Computed values

| Compound | Space group | Case | Method | Remark | Result | measured |
|---|---|---|---|---|---|---|
| MnPdAu | Cm | - | r²SCAN + SOC | - | orbital moment μL of Mn with magnetisation parallel to [301] 0.014 Bohr magnetons; Mn orbital moment for magnetization along the b axis 0.012 Bohr magnetons | - |
| EuCuSb | P63/mmc | - | r²SCAN+U | - | Weiss temperature θW -11 K | Curie-Weiss temperature 4 K (along c, from the magnetic susceptibility, on a single crystal) |
| Rh5Pt6Cu | Immm | - | r2SCAN | - | principal EFG component Vzz at the Cu site 0.33 ×10²¹ V/m² | - |
| defect chalcopyrite MnGa2S4 | - | - | r²SCAN + SOC | - | magnetic anisotropy constant K 0.0051 MJ/m³; magnetic anisotropy energy (MAE) 0.0049 meV per magnetic atom | - |
| Ba2PdF6 | Cmce | - | r²SCAN + SOC | The holes are so heavy that they may hop rather than move in bands, which the calculation assumes | intrinsic σ/τ along b at 900 K 8.4e-06 ×10¹⁸ per Ω m s; intrinsic c-axis conductivity per unit relaxation time (σc/τ) at T = 900 K 8.4e-06 ×10¹⁸ per Ω m s | - |
| Mn(SO4)2 | P-1 | - | r²SCAN+U+rVV10 | - | elastic stiffness constant C44 25.1 GPa; elastic stiffness constant C55 25.0 GPa; elastic stiffness constant C66 47.1 GPa; elastic stiffness constant C14 -15.6 GPa; elastic stiffness constant C15 10.6 GPa; elastic stiffness constant C16 -10.6 GPa | - |
| CdSb-type ZnSb | - | O atom occupying a Sb lattice site | HSE06 | further charges may be stable | charge-state transition level (+/3−) referenced to the VBM 0.10 eV; charge-state transition level (+/3−) under the CBM 0.52 eV | - |
| icosahedral boron arsenide (B6As) | - | Sn atom occupying an As lattice site | HSE06 | - | charge-state transition level (0/−) referenced to the VBM 1.08 eV; charge-state transition level (0/−) under the CBM 2.32 eV | - |
| La2O2Se | P-3m1 | vanadium atom occupying a La lattice site | r²SCAN with HSE06 band edges | - | emission linewidth at room temperature for hole capture by the 0 charge state 0.62 eV | - |
| Sn3GeO8 | Immm | neutral Ge monovacancy, Ge-rich | r2SCAN | - | formation energy without structural relaxation 13.22 eV; change in net magnetic moment 2 Bohr magnetons | - |
| Rh2AuIn4 | R-3m | Mössbauer hyperfine parameters of 197Au | r2SCAN | - | quadrupolar splitting for Au -4.31 mm/s; principal EFG component Vzz at the Au site -40.6 ×10²¹ V/m²; Au quadrupolar asymmetry parameter ηQ 0.00 | - |
| cubic Si(111) with a cubic BAs(110) overlayer | - | - | r²SCAN+rVV10 | - | W_sep 1.86 J m-2; interface dipole potential 0.08 eV | - |